First-principles data

compound & space group & system & lab value & theory & remark & result \\
\hline
Ag2EuSi2 & I4/mmm, no. 139 & - & - & OFR2 & - & calculated band gap 0.00 eV \\
Sn5Ge3O8 & P4mm, no. 99 & +0.75% equibiaxial strain in (001) & - & r²SCAN & - & hole mass (harmonic mean over directions) 3.359 m_e \\
As2S2Se & R-3m, no. 166 & cell parameters taken from Sc2S2Se & - & r2SCAN+D3(BJ) & - & mean electron mass 0.18 electron masses \\
SiO2 & P6322 & -2.4% uniaxial strain along [11-20], other dimensions held & unstrained SiO2 (α-cristobalite): refractive index = 1.484 (single value) & r²SCAN & - & onset of strong absorption (10 per μm) 8.484 eV; reflectance at 589 nm 3.467 %; refractive index at 589 nm 1.458; extinction coefficient at 589 nm 0.000; refractive index at 193 nm 1.570; extinction coefficient at 193 nm 0.000 \\
C6H8Tl2O4 & P-1 & - & - & rVV10 & - & density 4.208 g/cm³; mean distance to the nearest neighbour 1.188 Å; lattice constant a 5.370 Å; lattice constant b 5.547 Å; lattice constant c 8.229 Å; mean distance from the Tl site to its 3 nearest neighbours 2.203 Å \\
Cs3SeO4F & I4/mcm, no. 140 & - & - & SevenNet-0 (machine-learned potential) & - & energy of formation -1.72 eV per atom \\
Am2O2BrCl & P4mm & +3% biaxial strain in the (100) plane & - & GGA-PBEsol & - & lattice constant c 7.295 Å; density 9.246 g/cm³; mean distance to the nearest neighbour 2.560 Å; shortest distance from Br to its first shell of neighbours 3.205 Å; longest distance from Br to its first shell of neighbours 3.488 Å; strain normal to the (100) plane -1.991 % \\
InB3AsPSb2 & I212121 & - & - & r²SCAN & - & energy of formation 0.19 eV per atom \\
Sc2RuAu & Pm-3m & - & - & r²SCAN & doubtful & energy relative to the Fm-3m order -55.89 meV/atom \\
NbTa5C3 & P31m, no. 157 & - & - & GGA-PBEsol & - & lowest optical phonon at the zone centre (negative if imaginary) 131.0 cm⁻¹ \\
BiSnO4 & I-4m2, no. 119 & - & - & r²SCAN & - & density of states within about 0.2 eV of the Fermi level 0.259 states/eV per atom \\
AuY & Cmcm, no. 63 & - & AuY (Pm-3m): volume = 22.54 Å³/atom (diffraction) & r²SCAN & - & volume 23.8 Å³ per atom \\
Ni3MnFe & Cmcm, no. 63 & at 7.5 gigapascals & - & r²SCAN & - & net moment 1.77 μB per atom \\
W4Nb2TaAl & C2/m, no. 12 & - & - & PET-OMat-S (machine-learned potential) & - & volume 16.8 Å³ per atom \\
SnPb4Se2Te3 & R3m, no. 160 & - & - & MACE-MPA-0 (machine-learned potential) & - & bulk modulus 40 GPa \\
VNbO5 & P4/nmm, no. 129 & - & - & PET-MAD-S 1.6 (machine-learned potential) & - & volume 13.5 Å³ per atom \\
FePd2Ni & P4/mmm, no. 123 & - & - & GGA-PBEsol & doubtful & mean Fermi velocity 2.812 10⁵ m/s \\
Cu2MgCl6 & C2/m, no. 12 & - & - & r2SCAN+rVV10 & - & net moment 0.22 μB per atom \\
AlPtCo5W & Amm2, no. 38 & - & - & EAM (force field) & - & shear modulus (Hill average) 52.98 GPa; Young's modulus (Hill average) 145.1 GPa; Poisson's ratio (Hill average) 0.370; longitudinal speed of sound in a polycrystal 4.729 km/s; transverse speed of sound in a polycrystal 2.149 km/s; elastic Debye temperature 309.4 K \\
SnZnN2 & R3m, no. 160 & initially R3m & - & rev-vdW-DF2 & - & volume 13.8 Å³ per atom \\
WTa3Se6 & R3, no. 146 & - & - & PET-OMAD-S (machine-learned potential) & - & bulk modulus 126 GPa \\
AuMo4GeC2 & P-6m2, no. 187 & - & - & r²SCAN & - & bulk modulus 226 GPa \\
HgBe2CdS4 & I-42m, no. 121 & - & - & LDA & doubtful: the result may owe much to the strain of another method's geometry & calculated band gap 1.46 eV \\
Cu3CoSc4 & P4/mmm, no. 123 & - & - & MACE-MPA-0 (machine-learned potential) & - & lowest optical phonon at the zone centre (negative if imaginary) 65.89 cm⁻¹ \\
AsCl3 & R-3 & at 6 GPa & - & rev-vdW-DF2 & - & lowest optical phonon at the zone centre (negative if imaginary) 67.94 cm⁻¹ \\
BiF3 & P63/mmc & at 7.5 GPa & - & r²SCAN & - & calculated band gap 6.08 eV \\
C10H22 & P-1 & at 2 GPa & - & mBJ & - & mean electron mass 0.97 electron masses \\
monoclinic Ag2CO3 & - & - & optical gap = 2.36 eV (from a Tauc plot for an indirect gap, at an unstated temperature, by diffuse reflectance, on a powder) & DD-r2SCANH & - & calculated band gap 2.54 eV \\
Al5Te6 & C2/m, no. 12 & - & - & r2SCAN-L & - & density of states within about 0.4 eV of the Fermi level 0.285 states/eV per atom \\
In2ZnAg2S5 & Cm, no. 8 & - & - & evGW0@r2SCAN & - & calculated band gap 1.27 eV \\
Zn8Cd3 & C2/m, no. 12 & - & - & HSE06 & - & calculated band gap 0.00 eV \\
BiAlMg2O6 & R3, no. 146 & +0.8% equibiaxial strain in (0001) & - & r²SCAN & - & volume 10.7 Å³ per atom \\